Stillinger-Weber (force field) predicts that cubic zinc sulfide (+2.4% strain along [111], no Poisson relaxation) has a strain energy per atom of 3.541 meV per atom and a uniaxial stress σ (positive in tension) of 2.348 GPa.

PBEsol predicts that monoclinic lanthanum iron cobalt oxide La2FeCoO6 (space group No. 12) has a cell volume per atom of 11 Å^3/atom.

PBE gives K2TaNbO6 (space group R3m) an E_form of -2.7 eV atom⁻¹.

PBE+U gives monoclinic lithium vanadium fluoride Li5V2F13 (space group No. 12) a cell parameter a of 10.71 Å, a b of 5.082 Å, a c of 7.843 Å and a conventional unit-cell parameter β of 97.60 °.

RPBE predicts that Ga3AsBi2 (space group P3m1) has a mean density of states in a window of roughly ±0.2 eV centred on EF of 0.105 states/eV per atom.

PBE+U gives Rb2KMnO3 (space group C2/m) a cell volume per atom of 20 Å^3/atom.

r²SCAN gives rock-salt PbSe (space group Fm-3m) (at 2 GPa) a cell parameter a of 6.106 Å, a volumetric mass density of 8.351 g/cm³, a mean distance to the closest neighbouring atom of 3.053 Å, a shortest center-to-vertex distance in the Se coordination polyhedron of 3.053 Å, a longest Se bond length in the first coordination shell of 3.053 Å and a relative volume change of -3.505 %. Experimentally, PbSe (clausthalite, Fm-3m) at ambient pressure has a density of 8.1 g/cm³ (288 K). Experimentally, PbSe (cubic, Fm-3m) at ambient pressure has a = 6.13 Å.

LDA gives monoclinic hafnium niobium tin telluride HfNbSn2Te8 (space group No. 8) a mean density of states in a window of roughly ±0.4 eV centred on EF of 0.505 states/eV per atom.

PBE predicts that cubic indium germanate has an average electron effective mass of 0.17 mₑ.

Tersoff (force field) gives R8 germanium (biaxial ε∥ = +3%, (0001) plane) a cell volume per atom of 22 Å^3/atom. Measurements on unstrained Ge (Fd-3m) find a volume of 22.64 Å³/atom (298 K, diffraction).

HSE06 predicts that matlockite-type BaFBr (-2.4% uniaxial deformation along [110]) has a calculated electronic band gap of 5.9 eV. Experiment gives unstrained BaFBr (P4/nmm) a band gap of 8.3 eV (excitation spectrum threshold).

TPSS gives cubic cadmium oxide (space group No. 225) (under 12 GPa pressure) a cell volume per atom of 12 Å^3/atom. Measurements on CdO (Fm-3m) at ambient pressure find a volume of 12.94 Å³/atom (diffraction).

PBEsol gives BaSrTi2O6 (space group P4mm) a wavenumber of the lowest-lying optical phonon at the Brillouin zone centre (negative if imaginary) of -73.95 1/cm, an average high-frequency dielectric constant of 6.313 and an orientationally averaged refractive index in the long-wavelength limit of 2.513. When Ba0.5Sr0.5TiO3 (alloy, Pm-3m) is measured, the electronic permittivity is 5.37 (298 K, square of refractive index, film deposited at 0% OMR, refractive index squared) and the refractive index is 2.45 (film, at 470 nm, 298 K).

mBJ gives cubic magnesium yttrium arsenide Mg3Y2As4 (space group No. 215) (biaxial ε∥ = +0.75%, (001) plane) a hole eff. mass (directional harmonic avg.) of 0.606 mₑ.

PBE+D3(BJ) gives Al4TeSeS2 (space group P3m1) an E_form of -0.6 eV atom⁻¹.

MACE-MPA-0 (machine-learned potential) predicts that hexagonal hafnium niobium nitride HfNbN2 (space group No. 187) has a wavenumber of the lowest-lying optical phonon at the Brillouin zone centre (negative if imaginary) of 150.5 1/cm.

GLLB-SC predicts that cubic double perovskite barium zinc tungstate (+1.2% uniaxial deformation along [110]) (remark: doubtful) has an average electron effective mass of 2.02 mₑ.

PBEsol0 gives CaI2 (space group Pnnm) a calculated smallest direct gap of 5.191 eV.

PBE+U gives tetragonal magnesium titanate (space group No. 99) (under 5 GPa pressure) (remark: doubtful) a hole eff. mass (directional harmonic avg.) of 1.624 mₑ.

LDA predicts that trigonal Ge2V2Te5 (space group No. 164) (same cell size and shape as Ge2Sb2Te5) has an electron spin polarization in an energy window around EF of 95.41 % and a maximum spin magnetic moment on a single atom of 1.996 Bohr magnetons.

PET-MAD-S 1.6+D3(BJ) (machine-learned potential) gives orthorhombic Pb2Cd3S4Se (space group No. 44) (biaxial ε∥ = +0.75%, (001) plane) a strain energy per atom of 0.275 meV per atom and an avg. in-plane stress (+ = tension) of 0.197 GPa.

LDA gives monoclinic CoV2S2Se2 (space group No. 8) (biaxial ε∥ = +0.5%, (001) plane) a cell parameter a of 12.09 Å, a b of 3.242 Å, a c of 5.818 Å, a volumetric mass density of 6.225 g/cm³, a mean distance to the closest neighbouring atom of 2.296 Å and a shortest center-to-vertex distance in the V coordination polyhedron of 2.259 Å.

PBEsol gives trigonal Hg3S2Se (space group No. 156) (remark: without LO-TO splitting) a highest phonon wavenumber at q = 0 (without LO–TO splitting) of 271 1/cm.

r2SCAN+rVV10 gives hexagonal tungsten mononitride (space group No. 186) (same cell size and shape as NbN) a mean density of states in a window of roughly ±0.2 eV centred on EF of 0.777 states/eV per atom and an average Fermi velocity of 3.731 10⁵ m/s.

SevenNet-0 (machine-learned potential) gives Na3InF6 (space group Fm-3m) a cell volume per atom of 16 Å^3/atom.

SCAN gives orthorhombic scandium cobalt carbide Sc3CoC4 (space group No. 71) a mean density of states in a window of roughly ±0.2 eV centred on EF of 0.339 states/eV per atom.

PBE gives tetragonal ordered Ca0.5Ba0.5ZrO3 (space group No. 123) a volumetric mass density of 5.178 g/cm³, a mean distance to the closest neighbouring atom of 2.249 Å, a cell parameter a of 4.182 Å, a c of 8.359 Å and an average Ba-site bond length (12 nearest neighbors) of 2.998 Å.

PBEsol gives trigonal intermetallic NiAg2In (space group No. 156) (under 6 GPa pressure) a mean density of states in a window of roughly ±0.2 eV centred on EF of 0.515 states/eV per atom and an average Fermi velocity of 5.576 10⁵ m/s.

PBE gives orthorhombic intermetallic WRe (space group No. 65) a cell volume per atom of 16 Å^3/atom.

PBEsol gives orthorhombic intermetallic PtNi3 (space group No. 47) a cell volume per atom of 12 Å^3/atom.

PBE+D3 gives rhombohedral antimony telluride (space group No. 166) (+4.5% uniaxial deformation along [11-20]) a wavenumber of the lowest-lying optical phonon at the Brillouin zone centre (negative if imaginary) of 52.08 1/cm.

r2SCAN+D3(BJ) gives TaMo2ReS8 (space group Pmm2) (-1.5% biaxial strain in the (010) plane) a strain energy per atom of 7.636 meV per atom and an avg. in-plane stress (+ = tension) of -4.519 GPa.